Calculated properties

Ta5NbN6 [Cm]
functional: r2SCAN meta-GGA
volume: 11.4 Å³ per atom

MnFePtNi [Pmmm], -2.4% biaxial strain in the (001) plane
functional: PET-OMat-S (machine-learned potential)
volume: 11.6 Å³ per atom

BaLu2Ti [P-6m2]
functional: PET-MAD-S 1.6 (machine-learned potential)
volume: 29.0 Å³ per atom

Pb2ZnSeTe2 [P3m1], at 3 gigapascals
functional: PBEsol+D3
volume: 25.8 Å³ per atom

Cd2AsCl [P3m1]
functional: optB86b-vdW
volume: 29.5 Å³ per atom

beta-pyrochlore RbOs2O6, -0.75% isotropic strain within the (001) plane
functional: DFT (PBEsol)
volume: 14.4 Å³ per atom
experiment: unstrained RbOs2O6 (Fd-3m): volume = 14.34 Å³/atom (2 K, diffraction)

body-centered cubic W, -1% isotropic strain within the (001) plane
functional: PET-OMat-S (machine-learned potential)
volume: 16.0 Å³ per atom
experiment: unstrained W (Im-3m): volume = 15.85 Å³/atom (diffraction)

TaMoPt4Si6 [Pm], uniaxial strain ∥ [001]: +1.6%
functional: DFT (PBE)
volume: 15.3 Å³ per atom

Zr8C3N5 [C2/m], C2/m configuration, 46% heteroatomic pairs
functional: DFT (PBEsol)
volume: 12.2 Å³ per atom

ZrTi [Pm-3m], at 5 GPa
functional: rSCAN
volume: 18.9 Å³ per atom

CdHfP2 [R3m], at 1 GPa
functional: PET-MAD-S 1.6 (machine-learned potential)
volume: 24.8 Å³ per atom

Sr2OCl2 [Cmmm]
functional: DFT (PBE)
volume: 24.9 Å³ per atom

ordered Sn0.0625Ge0.0625Si0.875 [P-42m], uniaxial strain ∥ [100]: -1.5%
functional: PET-MAD-S 1.6 (machine-learned potential)
volume: 21.0 Å³ per atom

FeCr2S2Se2 [C2/m]
functional: MACE-MPA-0 (machine-learned potential)
volume: 17.8 Å³ per atom

W3GeSi5 [Cm], -1.5% uniaxial strain along [010]
functional: DFT-LDA
volume: 13.4 Å³ per atom

cubic CaTiO3 [Pm-3m]
functional: PET-OMat-S (machine-learned potential)
volume: 11.8 Å³ per atom
experiment: CaTiO3 (Pnma): volume = 11.18 Å³/atom (298 K, diffraction)

4H-GeC [P63mc], initial space group P63mc
functional: DFT (PBEsol)
volume: 12.0 Å³ per atom

Ba3Ti2O7 [Fmm2], +1% isotropic strain within the (001) plane
functional: PET-MAD-S 1.6 (machine-learned potential)
volume: 14.6 Å³ per atom

MgCdS2 [R-3m], +0.75% biaxial strain in the (0001) plane
functional: DFT (PBE)
volume: 19.6 Å³ per atom

Ba2YGaS5 [Cmc21], -1.5% biaxial strain in the (010) plane
functional: MACE-MPA-0+D3(BJ) (machine-learned potential)
volume: 25.7 Å³ per atom

ordered Hf0.5Zr0.5Se2 [Pc]
functional: DFT (PBE)
volume: 23.3 Å³ per atom

BaMgF4 [R-3m]
functional: SevenNet-0 (machine-learned potential)
volume: 15.3 Å³ per atom
experiment: BaMgF4 (Cmc21): volume = 14.53 Å³/atom (250 K, diffraction)

Nd2ZnO4 [I4/mmm]
functional: SevenNet-0 (machine-learned potential)
volume: 14.2 Å³ per atom

ordered Sn0.25Si0.25Ge0.5 [R-3m], +2.25% isotropic strain within the (0001) plane
functional: DFT (PBE)
volume: 26.7 Å³ per atom

In2NSb [P3m1]
functional: CHGNet 0.3.0 (machine-learned potential)
remark: doubtful: it relaxed to a cell whose proportions differ from the given one's by over 8%
volume: 23.0 Å³ per atom

ordered Ge1.5Si1.5N4 [Pm]
functional: DFT (PBE)
volume: 11.6 Å³ per atom

Fe2Co3Pt3 [P-4m2], -1.6% isotropic strain within the (001) plane
functional: DFT (PBE)
volume: 12.9 Å³ per atom

Fe2PtPdNi8 [Pm], uniaxial strain ∥ [001]: -4.5%
functional: EAM (force field)
volume: 11.4 Å³ per atom

SnSi2Ge3 [Cm]
functional: PET-MAD-S 1.6 (machine-learned potential)
volume: 23.7 Å³ per atom

NbW2MoSe8 [Pmm2]
functional: GFN1-xTB (tight binding)
volume: 18.7 Å³ per atom

ordered SnSe0.75Te0.25 [P4mm]
functional: rev-vdW-DF2
volume: 28.8 Å³ per atom

In5Cl9 [R-3c], at 3 gigapascals
functional: DFT (PBEsol)
volume: 23.8 Å³ per atom
experiment: In5Cl9 (R-3c) at ambient pressure: volume = 28.01 Å³/atom (diffraction)